Simulation summary

formula & space group & system & method & remark & result & expt. \\
\hline
SrCu2P2 & I4/mmm & - & DFT (LDA) & - & DOS within ~0.2 eV of E$_F$ 0.283 states/eV per atom & - \\
SrRh2 & Fd-3m & - & DFT-r2SCAN & - & DOS within ~0.2 eV of E$_F$ 1.028 states/eV per atom & - \\
rock salt TiC & Fm-3m, cubic & - & DFT-PBE & - & DOS within ~0.2 eV of E$_F$ 0.150 states/eV per atom; mean magnitude of the group velocity on the Fermi surface 5.677 10⁵ m/s; orientationally averaged unscreened plasma frequency 3.587 eV; mean ρ$_0$ × λ over crystal directions 23.42 10⁻¹⁶ Ω m² & - \\
Li & Fm-3m & - & LDA (VWN) & - & DOS within ~0.2 eV of E$_F$ 0.505 states/eV per atom; mean magnitude of the group velocity on the Fermi surface 7.819 10⁵ m/s & - \\
Pt$_2$Ga$_3$ intermetallic & P-3m1, trigonal & lattice fixed to that of Pt$_2$Al$_3$ & DFT-PBE & - & DOS within ~0.2 eV of E$_F$ 0.229 states/eV per atom & - \\
rhombohedral Sb & R-3m, rhombohedral & under biaxial strain of +1% in the (0001) plane & DFT-r2SCAN & doubtful & DOS within ~0.2 eV of E$_F$ 0.076 states/eV per atom & - \\
NbB & Cmcm & on the lattice of WB & RPBE & - & DOS within ~0.2 eV of E$_F$ 0.221 states/eV per atom; mean magnitude of the group velocity on the Fermi surface 6.327 10⁵ m/s & - \\
3C-Ag & - & -3% biaxial strain in (001), no Poisson relaxation & DFT-r2SCAN & - & DOS within ~0.2 eV of E$_F$ 0.245 states/eV per atom; mean magnitude of the group velocity on the Fermi surface 15.03 10⁵ m/s; orientationally averaged unscreened plasma frequency 9.584 eV; ħω_p,ab 9.582 eV; intraband plasma frequency ω$_p$ (E ∥ c) 9.588 eV; mean ρ$_0$ × λ over crystal directions 8.230 10⁻¹⁶ Ω m² & unstrained Ag (Fm-3m): plasma energy 9.01 eV (from infrared optical properties), plasma energy 9.17 eV (Drude fit to measured dielectric function), plasma energy 9.02 eV (Drude fit to optical data) \\
L12 Pt3Sn & Pm-3m & - & DFT-PBE & - & DOS within ~0.2 eV of E$_F$ 0.302 states/eV per atom; mean magnitude of the group velocity on the Fermi surface 2.997 10⁵ m/s & - \\
hexagonal close-packed Ti & - & at p = 6 GPa & DFT-PBEsol & - & DOS within ~0.2 eV of E$_F$ 1.016 states/eV per atom; mean magnitude of the group velocity on the Fermi surface 2.657 10⁵ m/s; orientationally averaged unscreened plasma frequency 4.101 eV; ħω_p,ab 4.051 eV; intraband plasma frequency ω$_p$ (E ∥ c) 4.198 eV; mean ρ$_0$ × λ over crystal directions 10.99 10⁻¹⁶ Ω m² & Ti (P63/mmc) at ambient pressure: plasma energy 2.52 eV (Drude fit by eye to infrared optical constants) \\
B2 AuZn & Pm-3m & - & WC & - & DOS within ~0.2 eV of E$_F$ 0.233 states/eV per atom; mean magnitude of the group velocity on the Fermi surface 15.24 10⁵ m/s; orientationally averaged unscreened plasma frequency 9.491 eV; mean ρ$_0$ × λ over crystal directions 8.155 10⁻¹⁶ Ω m² & - \\
calcium tin antimonide (CaSn$_2$Sb$_2$) & P-3m1, trigonal & lattice fixed to that of CaZn$_2$Sb$_2$ & DFT-r2SCAN & - & DOS within ~0.2 eV of E$_F$ 0.451 states/eV per atom & - \\